Benchmark for BiCu6Se6 (Pnma)

Volume: experiment: 20.06 Å³/atom (diffraction) | calculated: DFT (r2SCAN) 19.96 Å³/atom